With r²SCAN, we obtain for the (100) surface of HgZn3Si4As8 (P2221) a surface energy γ of 0.76 J m-2.
Calculations on CaLaAgHgO4 (P2/c) with r²SCAN yield a ρ_calc of 6.24 g cm⁻³, an energy relative to the most stable decomposition products of 17 meV/atom and a cohesive energy per atom of 4.73 eV per atom.
With RPBE, we obtain for the (211) surface of MgPd2Ga (Fm-3m) (slab: large) a CH3 adsorption energy (RPBE) of 0.71 eV.
With r²SCAN, we obtain for the (011) surface of Mg2ZrSn2Se8 (P212121) a surface energy γ of 0.30 J m-2.
With r²SCAN+rVV10, we obtain for the (10-11) surface of HfF4 (hafnium tetrafluoride) (R3m) a surface energy γ of 0.59 J m-2.
Calculations on the (100) surface of cubic perovskite cesium magnesium fluoride with r²SCAN+rVV10 yield a surface energy γ of 0.51 J m-2.
With r²SCAN+U, we obtain for LiMnFeO4 (P4122) a net magnetization of 0.29 Bohr magnetons per atom.
With r²SCAN+rVV10, we obtain for Ag3VS4 (Pmn21) a bulk modulus B0 of 49 GPa.
With HSE, we obtain for Mg3Nb2O8 (C2/m) a calculated smallest valence-to-conduction band separation at the same k-point of 6.07 eV and a calculated E_gap with SO coupling of 5.93 eV.
Measurements on HgTe (F-43m) find a volume of 33.85 Å³/atom (diffraction). With r²SCAN+rVV10, we obtain for wurtzite mercury telluride a volume of 34.8 Å3/atom.
With GGA-PBEsol, we obtain for the (010) surface of Hf4Ti2Ta6Re3Au4 (Cmmm) a vacuum work function of 4.80 eV.
Calculations on Zr2SeS3 (Imm2) with r²SCAN+rVV10 yield a ρ_calc of 4.12 g cm⁻³, an energy relative to the most stable decomposition products of 11 meV/atom and a cohesive energy per atom of 5.71 eV per atom.